Simulation summary

SevenNet-0 (machine-learned potential) run on monoclinic LiNbO₂S (Cc), (001) biaxial strain, ε = +1.5% finished: mean atomic volume = 14.2 A^3/atom
PET-MAD-S 1.6 (machine-learned potential) run on monoclinic Al₃B₅As₈ (Cm) finished: mean atomic volume = 17.4 A^3/atom
PET-OMAD-S (machine-learned potential) run on orthorhombic AgInBi₂ (Immm) finished: mean atomic volume = 26.9 A^3/atom
rigid-ion Morse (force field) run on rhombohedral Al₂O₃ (R3m), (0001) biaxial strain, ε = -3% finished: mean atomic volume = 8.5 A^3/atom; vs measured: unstrained Al2O3 (R-3c): volume = 8.49 Å³/atom (298 K, diffraction)